Simulation summary

Compound  Symmetry  Case  Functional  Remark  Result  experimental value
Y2Ga2AlBAs6  C2  -  DFT-r2SCAN  -  formation energy from the elements -0.45 eV per atom  -
In3Al3NP5  P3m1, #156  at 3 GPa  GFN1-xTB (tight binding)  -  min. optical phonon freq. at Γ (imag. as negative) 26.10 cm-1  -
KTaO3  Pm-3m  started as P4mm  DFT-r2SCAN  -  G_VRH 134.9 GPa; modulus of elasticity (Hill average) 333.5 GPa; elastic constant C11 462.7 GPa; elastic constant C12 83.94 GPa; elastic constant C44 107.3 GPa  shear modulus = 124 GPa, Young's modulus = 316 GPa, C11 = 393.6 GPa, C12 = 102.7 GPa (cubic perovskite, single crystal, Brillouin scattering), C44 = 109 GPa (cubic, single crystal, 298 K)
CaCd3Zn  I4mm, #107  -  SevenNet-0 (machine-learned potential)  -  G_VRH 7.58 GPa; modulus of elasticity (Hill average) 21.41 GPa; elastic constant C11 43.21 GPa; elastic constant C12 39.44 GPa; elastic constant C13 35.75 GPa; elastic constant C33 57.18 GPa  -
CaSn4Se3S2  Cm, #8  -  DFT-r2SCAN  -  ⟨d⟩ from the Sn site to its 6 NNs 2.993 Å  -
SnCl2  C2/m  -1.2% biaxial strain in the (100) plane  r2SCAN+rVV10  -  longest Cl–neighbour distance in the first coordination sphere 2.906 Å; out-of-plane strain normal to (100) 2.139 %  -
CsGaF4  P4/mmm, #123  -  PET-MAD-S 1.6 (machine-learned potential)  without LO-TO splitting  highest Γ-point phonon frequency 580 cm-1  -
TaTiSi  I4/mmm, #139  -  r2SCAN+SOC  -  electronic DOS in a window of about ±0.2 eV centered on the Fermi energy 0.548 states/eV per atom  -